Calculated properties

LiWO3(OH)·H2O (space group P2_1) was studied in at 0 K, r²SCAN+rVV10, where its max. clamped EO coefficient rij equals 19.77 pm/V, its n³r^S in the optimum orientation equals 148.9 pm/V and its maximum clamped EO figure of merit n³r/εr (εr in the field direction) equals 10.26 pm/V.

Within hybrid DFT (HSE06), BaPtHI (space group R3m) is found to have a cell volume per atom of 33.1 A^3/atom.

RhCuBe2 (space group Fm-3m) was studied in anisotropic Eliashberg theory in PBEsol, where its anisotropic Eliashberg Tc equals 0.0 K.

Within DFT-PBE, Y4ZrGe3 (space group P-31m) is found to have a minimum plasma energy ħω_p over all directions of 1.95 eV, a highest Drude plasma frequency along any direction of 1.97 eV, an rms Fermi velocity of 2.43 10⁵ m/s, a resistivity–mean free path product of 34.0 10⁻¹⁶ Ω m², a ρ × λ (best axis) of 33.3 10⁻¹⁶ Ω m² and a resistivity scaling figure of merit ρ0 × λ (worst axis) of 34.4 10⁻¹⁶ Ω m².

lithium azide (LiN3) (space group C2/m) was studied in r²SCAN+rVV10, where its heat of formation equals -0.21 eV per atom. In experiments on it, the formation enthalpy is 10.8 kJ/mol (298 K).

Within DFT (r2SCAN), Y5In3 (space group I4/mcm) is found to have a heat of formation of -0.56 eV per atom.

KNaH2 (space group R-3m) was studied in r²SCAN+rVV10, where its cell volume per atom equals 17.7 A^3/atom.

Within rev-vdW-DF2, Sn2TeBr2 (space group R-3m) is found to have a cell volume per atom of 33.5 A^3/atom.

Within r²SCAN+rVV10, KAuTe (space group P6_3/mmc) is found to have a cell volume per atom of 30.3 A^3/atom. Measurements on it find a volume of 30.36 Å³/atom (diffraction).

KYNi3As3O (space group P4/mmm) was studied in DFT (r2SCAN), where its current spin polarization (I_maj − I_min)/(I_maj + I_min) equals 0.0 %, its minimum plasma energy ħω_p over all directions equals 0.36 eV, its highest Drude plasma frequency along any direction equals 5.29 eV, its resistivity–mean free path product equals 14.2 10⁻¹⁶ Ω m², its ρ × λ (best axis) equals 9.5 10⁻¹⁶ Ω m² and its rms Fermi velocity equals 5.30 10⁵ m/s.

Within PBEsol, from the optical spectrum, Sr3RhSi (space group P4/nmm) (wavelength: 633, thickness: 10) is found to have a plasma frequency of the Drude term of 2.08 eV.

Within r²SCAN+rVV10, K2Au3 (space group Immm) is found to have a net magnetization of 0.00 μ_B/atom.